First-principles data

| compound | symmetry | system | method | remark | V/N [Å^3/atom] | experimental value |
|---|---|---|---|---|---|---|
| Pt | Fm-3m, no. 225 | at 10 GPa | PET-OMAD-S (machine-learned potential) | - | 14 | Pt (Fm-3m) at ambient pressure: volume = 15.08 Å³/atom (diffraction) |
| MoSiAs | P4/nmm, no. 129 | - | PET-OMAD-S (machine-learned potential) | - | 15 | - |
| AlBNP | P3m1, no. 156 | at 2 GPa | PET-OMat-S+D3(BJ) (machine-learned potential) | - | 11 | - |
| CsCl-type LaAg | Pm-3m | - | r2SCAN | - | 28 | volume = 26.58 Å³/atom (diffraction) |
| hexagonal LiO | P63/mmc | at 3 GPa | PBEsol | - | 8 | LiO (P63/mmc) at ambient pressure: volume = 8.37 Å³/atom (diffraction) |
| ordered Ga0.5Al0.5N | P-4m2, no. 115 | - | PET-OMAD-S (machine-learned potential) | - | 11 | - |
| GaAl2N3 | P3m1 | - | rSCAN | - | 11 | - |
| YGa2 | P6/mmm, no. 191 | - | PET-OMat-S (machine-learned potential) | - | 21 | volume = 21.10 Å³/atom (diffraction) |
| VZr2N3 | I4/mmm | - | PBEsol | not the ground state | 11 | - |
| WC-type NbN | P-6m2, no. 187 | -2% uniaxial deformation along [11-20] | LDA | - | 10 | unstrained NbN (P-6m2): volume = 10.44 Å³/atom (diffraction) |
| TaIrRh2 | P4/mmm, no. 123 | - | PBEsol | - | 14 | - |
| Ca2ZnN2 | I4/mmm, no. 139 | - | PBEsol | - | 16 | volume = 16.26 Å³/atom (diffraction) |
| HfNbGe2 | P4/mmm, no. 123 | - | PET-MAD-S 1.6 (machine-learned potential) | - | 19 | - |
| AlBNAs | R3m, no. 160 | biaxially strained by -1% in the (0001) plane | PBEsol | - | 12 | - |
| Au3Cu | Pm-3m, no. 221 | - | PET-MAD-S 1.6 (machine-learned potential) | - | 16 | volume = 15.76 Å³/atom (diffraction) |
| NbSiC | P4/nmm | - | SevenNet-0 (machine-learned potential) | - | 12 | - |
| C15 ZrMo2 | Fd-3m | - | PBE | - | 18 | volume = 18.36 Å³/atom (diffraction) |
| A15 Nb3Ir | - | - | SevenNet-0 (machine-learned potential) | - | 17 | volume = 16.89 Å³/atom (diffraction) |
| CaMg2As2 | P-3m1, no. 164 | at 4 GPa | LAK | - | 22 | CaMg2As2 (P-3m1) at ambient pressure: volume = 23.26 Å³/atom (diffraction) |
| B2 TiOs | Pm-3m, no. 221 | - | PBE | - | 15 | volume = 14.47 Å³/atom (diffraction) |
| CoGe | Pm-3m, no. 221 | - | MACE-MPA-0 (machine-learned potential) | - | 12 | - |
| NbRe | Cmme | - | vdW-DF | - | 17 | - |
| KI | Fm-3m, no. 225 | - | RPBE | - | 50 | volume = 43.78 Å³/atom (diffraction) |
| KZnAs | P-6m2, no. 187 | - | AM05 | - | 26 | KZnAs (P63/mmc): volume = 26.43 Å³/atom (diffraction) |